Calculated properties

According to SevenNet-l3i5+D3(BJ) (machine-learned potential), Cs2HfCl3I3 (#160) has a polycrystalline shear modulus in the Voigt-Reuss-Hill approximation of 4.66 GPa, a modulus of elasticity (Hill average) of 12.31 GPa, an elastic stiffness constant C11 of 18.55 GPa, an elastic stiffness constant C12 of 8.38 GPa, an elastic stiffness constant C13 of 7.35 GPa and an elastic stiffness constant C33 of 19.83 GPa.
At the AM05 level, lithium iron arsenide (LiFeAs) (#129) shows a near-Fermi-level density of states (DOS, window half-width ≈ 0.2 eV) of 0.807 states/eV per atom, a DOS spin polarization near E_F of -34.92 % and a largest atomic spin magnetic moment of 1.206 μ_B.
At the PET-OMAD-S (machine-learned potential) level, zinc-blende GaP (F-43m) shows an average volume per atom of 20.1 Å³ per atom. As measured, it has a volume of 20.24 Å³/atom (diffraction).
According to PBE+D3(BJ), a freestanding sheet of BiInSb2Te6 (biaxially strained in plane by +1.2%) (remark: doubtful) has a CBM depth below vacuum of 4.56 eV.
According to PET-OMat-S (machine-learned potential), Co3Ni2Si10 (#12) (-1.5% (001) biaxial strain) has a strain energy E_s of 3.775 meV per atom and a mean biaxial stress (tension positive) of -3.271 GPa.
At the Stillinger-Weber (force field) level, ordered Cd0.5Zn0.5S0.5Se0.5 (#156) (+1% (0001) biaxial strain) shows an average volume per atom of 23.9 Å³ per atom.
According to PET-OMAD-S (machine-learned potential), In3GaSbAs3 (Pm) has an average volume per atom of 28.3 Å³ per atom.
According to r2SCANh, In4AsN3 (P-43m) (remark: doubtful: the k-mesh, or the interpolation on it, may be too coarse) has a calculated direct band gap of 0.243 eV.
At the DFT-PBE level, LuMnNi4In2 (#166) (+1.6% (0001) biaxial strain) shows a net spin moment of 0.54 Bohr magnetons per atom.
According to DFT-PBEsol, ZrGeSi4N8 (Pm) has an average volume per atom of 11.8 Å³ per atom.
According to DFT-PBEsol, LaPt2Si2 (#129) has an average volume per atom of 17.9 Å³ per atom.
At the DFT-r2SCAN level, ordered In0.5Al0.5As0.25Sb0.75 (#25) shows a hole conductivity effective mass (directional harmonic mean) of 0.124 m_e.
According to DFT-PBEsol, CGeSi10 (Cm) has a near-Fermi-level density of states (DOS, window half-width ≈ 0.4 eV) of 0.089 states/eV per atom.
At the DFT-PBE level, Mn6IrNi (#187) shows a theoretical density of 10.68 g/cm3, a mean nearest-neighbour distance of 2.438 Å, a lattice parameter along the a axis of 5.102 Å, a length of lattice vector c of 4.006 Å and a Ni-site bond length averaged over the 12 nearest neighbours of 2.535 Å.
At the DFT-r2SCAN level, beta-cristobalite silicon(IV) oxide (#122) shows a formation energy from the elements of -3.02 eV atom⁻¹. When SiO2 (α-quartz) is measured, the formation enthalpy is -910.7 kJ/mol (298 K, assessed for consistency with phase equilibria).
At the PET-MAD-S 1.6 (machine-learned potential) level, ordered YTa0.5Nb0.5O4 (#115) (-0.5% (100) biaxial strain) shows a strain energy E_s of 0.736 meV per atom and a mean biaxial stress (tension positive) of -1.603 GPa.